Q: What does r2SCAN+D3(BJ)+SOC give for orthorhombic Rh2TaB4 (No. 71) (uniaxial [001] strain of -1.5%)?
A: The computed band gap is 0.00 eV.

Task: estimate the N12 result for rhombohedral ordered W0.5Mo0.5O3 (No. 160).
Answer: computed band gap 1.98 eV

Task: estimate the TPSS result for BaSbAsO6 (P312) (at 4 GPa).
Answer: computed band gap 3.40 eV

Task: estimate the r2SCAN+D3(BJ)-ATM result for Ag3InGa2Te6 (C2).
Answer: computed band gap 0.19 eV

Task: estimate the DFT-HSE06 result for cubic VRbCl6 (No. 216) (at the lattice parameters of KVCl6).
Answer: computed band gap 2.00 eV

Task: estimate the r2SCAN+rVV10 result for tetragonal ordered Ba0.5Sr0.5TaO3 (No. 123) (+1.2% shear, axes [001] and [110]).
Answer: computed band gap 0.00 eV

Q: What does RS-DDH give for monoclinic ordered In0.25Al0.75P0.5Sb0.5 (No. 8) (under biaxial strain of +2% in the (001) plane, other dimensions fixed)?
A: The computed band gap is 1.49 eV.

Q: What does DD-RSH-CAM give for InI (Cmcm)?
A: The computed band gap is 2.02 eV.

As measured, LiI (NaCl structure, Fm-3m) has a band gap of 6.1 eV.
Q: What does rev-vdW-DF2 give for trigonal LiI (No. 164)?
A: The computed band gap is 3.94 eV.

Q: What does DFT-HSE06 give for tetragonal AgPtSc (No. 107)?
A: The computed band gap is 0.00 eV.

Experimentally, BP (F-43m) has a band gap of 2.0 eV (300 K).
Q: What does DD-PBE0 give for c-BP?
A: The computed band gap is 1.86 eV.

Experimentally, CdSe0.6Te0.4 (hexagonal, P63mc) has a band gap of 1.55 eV (film, optical absorption).
Q: What does DFT-HSE06 give for rhombohedral ordered CdSe0.6Te0.4 (No. 160) (uniaxial [0001] strain of -1.5%)?
A: The computed band gap is 1.04 eV.

Q: What does PBEsol+DMFT give for hexagonal Mn3Mg2O8 (No. 186)?
A: The computed band gap is 1.99 eV.

Task: estimate the OFR2 result for orthorhombic MoV3 (No. 63).
Answer: computed band gap 0.00 eV

Task: estimate the DFT-PBEsol result for orthorhombic Cu3Mo (No. 59) (at the lattice parameters of MoNi3).
Answer: computed band gap 0.00 eV

Q: What does HISS give for tetragonal Hg3AuPt2 (No. 123) (pressurized to 3 GPa)?
A: The computed band gap is 0.00 eV.